First-principles data

Ge3Se2Te [C2/c]; PET-MAD-S 1.6 (machine-learned potential); ΔHf: -0.08 eV/atom
HgGaBr4 [P-1], at 6 GPa; rVV10; lowest ω_opt(Γ) (< 0 if imaginary): 24.88 cm^-1
AgPtCu [P4/nmm], on the lattice of CoPtCu; r2SCAN (remark: without LO-TO splitting); highest Γ-point phonon frequency: 311 cm^-1
ordered Ba1.5Sr0.5PbS4 [C2], on the lattice of Ba3SrSn2S8; HSE06; calculated minimum direct band gap: 2.654 eV
ordered Cs0.2K0.8H [C2/m]; r2SCAN; lowest ω_opt(Γ) (< 0 if imaginary): 45.14 cm^-1; one-third of the trace of the high-frequency dielectric tensor: 2.669; static refractive index n(0) averaged over directions: 1.634
Li2BaSnO4 [I-42m]; HSE06 (remark: without LO-TO splitting); highest Γ-point phonon frequency: 655 cm^-1
Pd3TeS3Se2 [P3m1]; r2SCAN+D3(BJ); V/N: 19.0 Å³/atom
CsRb5Au2C8N8 [P1]; r2SCAN (remark: doubtful: two programs disagree under PBEsol); electron band mass: 2.33 m_0
La2ScRhZn2 [I4/mmm]; r2SCAN+D3(BJ) (remark: doubtful: the cell and its end members may not have kept one structure); excess enthalpy over a mechanical mixture of P4/mmm Sc3RhZn2 and P4/mmm La3RhZn2: 78.84 meV/atom
ordered LiSrP0.5As0.5 [P-6m2]; r2SCAN; V/N: 23.0 Å³/atom
LiSrSb [P-6m2]; PBEsol; electron band mass: 0.61 m_0
Pb2ScNbO6 [R-3]; PBEsol; reciprocal of the direction-averaged inverse hole effective mass: 0.629 m_0
HfZn2Ge [P4/mmm]; r2SCAN; ΔHf: -0.31 eV/atom
YScAs2 [R-3m]; r2SCAN; V/N: 22.6 Å³/atom
TiSSe [P3m1]; r2SCAN+D3(BJ) (remark: without LO-TO splitting); highest Γ-point phonon frequency: 384 cm^-1
hexagonal delafossite ScCuO2, at 7.5 GPa; PBEsol; V/N: 12.0 Å³/atom; vs experiment: ScCuO2 (P63/mmc) at ambient pressure: volume 12.79 Å³/atom (300 K, diffraction)
LiSr2CuO4 [P4/mmm]; r2SCAN; V/N: 13.1 Å³/atom
CrB-type CaSi [Cmcm], -1% uniaxial strain along [100]; r2SCAN; maximum first-shell bond length around silicon: 2.443 angstrom; average strain perpendicular to the loading direction: 0.225 %
Ag2CdGeSeTe3 [Cm], +1% uniaxial strain along [100]; r2SCAN (remark: without LO-TO splitting); highest Γ-point phonon frequency: 238 cm^-1
ordered Mg0.5Cd0.5Te0.5S0.5 [Cm]; r2SCAN; static dielectric constant κ: 8.6
Mo2RuRh3Si2 [I4mm]; r2SCAN+SOC; calculated energy band gap: 0.00 eV
Bi2OS2 [C2/m]; SevenNet-0+D3(BJ) (machine-learned potential); V/N: 21.6 Å³/atom
YRuZn [P-6m2]; PET-OMAD-S (machine-learned potential); ΔHf: -0.22 eV/atom
Sc6InGa2S3 [C2/m]; r2SCAN; DOS near EF (about ±0.4 eV): 0.418 states/eV per atom; frequency of the highest optical mode at Γ in the computed cell: 358.2 cm^-1; excess enthalpy over a mechanical mixture of R-3m Sc2InS and R-3m Sc2GaS: 21.26 meV/atom
open-framework Si (Si24) [Cmcm], +1.6% uniaxial strain along [010], other dimensions held; r2SCAN (remark: without LO-TO splitting); highest Γ-point phonon frequency: 519 cm^-1; vs experiment: unstrained Si (Fd-3m): highest zone-centre phonon 520.9 cm⁻¹ (Raman)
Li2ZnGeS4 [I-42m]; PET-MAD-S 1.6 (machine-learned potential) (remark: without LO-TO splitting); highest Γ-point phonon frequency: 415 cm^-1
ordered Ga0.25Al0.75Sb [Pmm2]; vdW-DF2; V/N: 32.3 Å³/atom
Ga2Sc2AlN5 [R3m], at 6 GPa; DD-r2SCANH; calculated energy band gap: 1.97 eV
Sc2SSeTe [P21/m]; HSE06+D3(BJ); calculated energy band gap: 1.22 eV
FeIr7 [Fm-3m], at 15 GPa; AM05 (remark: not the ground state); net magnetization: 0.17 μ_B/atom
Al2SeS [P3m1], on the lattice of Ga2SeS; rVV10; lowest ω_opt(Γ) (< 0 if imaginary): 27.65 cm^-1
C54 RuAl2, +0.5% biaxial strain in the (100) plane; HSE06; calculated minimum direct band gap: 1.721 eV; strain energy: 0.894 meV/atom; average in-plane normal stress (+ tensile, − compressive): 2.082 GPa